DFT results

r²SCAN+D4+SOC run on monoclinic BiSbSe2Te in Cm finished: mean atomic volume = 30 Å3/atom
r2SCAN meta-GGA run on Nowotny–Juza LiMgAs finished: mean atomic volume = 19 Å3/atom
HSEsol run on Mn2B in I4/mcm finished: mean atomic volume = 8 Å3/atom [experiment: volume 9.29 Å³/atom (diffraction)]
SevenNet-l3i5 (machine-learned potential) run on trigonal Ti5NbAl2C4 in P3m1 finished: mean atomic volume = 13 Å3/atom
DFT-LDA run on orthorhombic Pb2SnSe3 in Pmmn finished: mean atomic volume = 26 Å3/atom
DFT-LDA run on lithium niobate-type ZnGeO3 finished: mean atomic volume = 9 Å3/atom
r2SCAN meta-GGA run on BeCdSe2 in P-4m2, -0.5% biaxial strain in the (001) plane finished: mean atomic volume = 22 Å3/atom
r2SCAN meta-GGA run on hexagonal Zr4N2SbS in P-6m2 finished: mean atomic volume = 16 Å3/atom
r²SCAN+SOC run on trigonal Ta2Mo4C3N3 in P3m1 finished: mean atomic volume = 10 Å3/atom
OFR2 run on rhombohedral InAl3PSb3 in R3m finished: mean atomic volume = 28 Å3/atom
HSE06 hybrid DFT run on triclinic HfVTa4Nb4 in P-1 finished: mean atomic volume = 18 Å3/atom
revTPSS run on HfOsCoGa in F-43m finished: mean atomic volume = 14 Å3/atom
DFT-LDA run on monoclinic CuSn2 in C2/m finished: mean atomic volume = 20 Å3/atom
r2SCAN meta-GGA run on monoclinic Ba2YAg5S6 in C2/m, ε_biax = +1% in the (010) plane finished: mean atomic volume = 24 Å3/atom
SevenNet-l3i5 (machine-learned potential) run on monoclinic Nb2Ti2CN3 in Pm finished: mean atomic volume = 11 Å3/atom
r²SCAN+D3(BJ)-ATM run on KLiZnTe2 in I-4m2 finished: mean atomic volume = 28 Å3/atom